Simulation summary

| crystal | space group | case | measured | functional | result |
|---|---|---|---|---|---|
| CB4Cl6O | R3m | +3% [0001]/[11-20] shear strain | - | rev-vdW-DF2 | computed band gap 3.96 eV |
| scheelite-type LuVO4 | - | biaxially strained by +1.6% in the (001) plane | unstrained LuVO4 (I41/amd): volume = 12.80 Å³/atom (298 K, diffraction) | r2SCAN | volume 11.6 Å³/atom |
| Ba4NiAu | C2/m | - | - | LDA | formation energy -0.10 eV/atom |
| BaPbUCoO6 | I-4m2 | - | - | SevenNet-0 (machine-learned potential) | volume 14.7 Å³/atom |
| Lu2Se3 | R-3m | - | - | rev-vdW-DF2 | mean electron effective mass 0.44 m_e |
| Zr5WZn2 | I4/mmm | -3% biaxial strain in the (110) plane | - | WC | density of states within about 0.2 eV of the Fermi level 1.118 states/eV per atom |
| Cs2TaOBr5 | I4mm | - | - | SG4 | volume 34.6 Å³/atom |
| perovskite LaNiO3 | R-3c | - | - | rVV10 | density of states within about 0.2 eV of the Fermi level 0.340 states/eV per atom |
| HfCo2NiSi5 | P3m1 | +0.8% uniaxial strain along [0001] | - | SOGGA | volume 13.7 Å³/atom |
| C16H8F4I2N2O2 | P-1 | - | volume = 12.67 Å³/atom (90 K, diffraction) | r2SCAN+D3(BJ) | volume 12.6 Å³/atom |
| Nb4VRh5 | P4/mmm | - | - | r2SCAN | formation energy -0.45 eV/atom |
| CdGePAs | Pc | - | - | PET-OMAD-S (machine-learned potential) | transverse speed of sound in a polycrystal 2.418 km/s; elastic Debye temperature 280.9 K |